CrTi2HfN4 (P2/m) (-0.8% biaxial strain in the (001) plane) was studied in PET-OMat-S (machine-learned potential), where its volume per atom equals 9.9 Å³ per atom.
Within PET-OMAD-S (machine-learned potential), Y2PdInSi4 (P4/mmm) is found to have a lowest zone-center optical phonon frequency (negative if imaginary) of -63.53 1/cm.
Within PBEsol, cubic PbTiO3 (relaxed from Pmmm) is found to have an energy relative to the P4mm phase of 16.02 meV atom⁻¹.
MgZn3O4 (P3m1) (biaxial ε∥ = -1.2%, (11-20) plane) was studied in MACE-MPA-0 (machine-learned potential), where its volume per atom equals 12.2 Å³ per atom.
In the lab, MgZnO2 (alloy, P63mc) shows a band gap of 4.5 eV (film). Within HSE06@PBE, MgZnO2 (P3m1) (under uniaxial strain of -1% in the [0001] direction) is found to have a computed minimum direct band gap of 3.491 eV.
When Ti (P63/mmc) is measured, the volume is 17.66 Å³/atom (diffraction). α-Ti (P63/mmc) was studied in PBE, where its volume per atom equals 17.3 Å³ per atom.
Within PBEsol, ZrTi2O6 (C2) (remark: doubtful) is found to have a volume per atom of 21.1 Å³ per atom.
Within revPBE, Se (C2/m) (remark: doubtful) is found to have an average DOS within approximately ±0.2 eV of the Fermi level of 0.170 states/eV per atom.
Within r2SCAN, Al3As2Sb (Pm) is found to have a reciprocal of the direction-averaged inverse hole effective mass of 0.262 m_e.
edgarbaileyite (Hg6Si2O7) (biaxial ε∥ = -2%, (010) plane) was studied in PBEsol (remark: doubtful), where its elastic strain energy equals 7.318 meV atom⁻¹.
Measurements on MgTe (P63mc) find a static permittivity of 6.1 (β, wurtzite). Within PBEsol, wurtzite MgTe (P63mc) (started as wurtzite) is found to have a low-frequency dielectric constant of 7.9.
Within PBE, MnFePt2 (Pmmm) is found to have a distance from Fe to its farthest first-shell neighbor of 2.778 angstrom.
Within PET-MAD-S 1.6+D3(BJ) (machine-learned potential), Mo4S3Se3Te2 (Pm) (biaxial ε∥ = -3%, (001) plane) is found to have a volume per atom of 19.8 Å³ per atom.
TiGeSi2O8 (P3m1) (at 10 GPa) was studied in r2SCAN, where its volume per atom equals 18.2 Å³ per atom.
Hg3ZnS3Se (Pm) was studied in r2SCAN (remark: doubtful: the gap is so narrow that the bands may be inverted), where its reciprocal of the direction-averaged inverse hole effective mass equals 0.096 m_e.
Ge4S2SeTe (Pm) (+2% biaxial strain in the (001) plane) was studied in PBE, where its electron band mass equals 0.25 m_e.